First-principles data

Formula  Space group  Functional  Result  observed
Ba  Im-3m  revPBE+D3  bulk modulus B0 9 GPa  bulk modulus 10.3 GPa (bcc, 298 K, annealed)
FeSi-type cobalt monosilicide  -  OFR2  elastic stiffness c33 410 GPa; elastic stiffness c44 128 GPa; elastic stiffness c66 128 GPa  C44 115.9 GPa (single crystal, 300 K)
olivine lithium ferrophosphate  -  PBE0  enthalpy of formation -2.3 eV/atom  formation enthalpy -1616 kJ/mol (triphylite, 298 K)
Pd2ZrGa  Fm-3m  PET-OMat (a learned potential that was trained on PBE), at its own relaxed structure and not DFT's  enthalpy of formation -0.7 eV/atom  -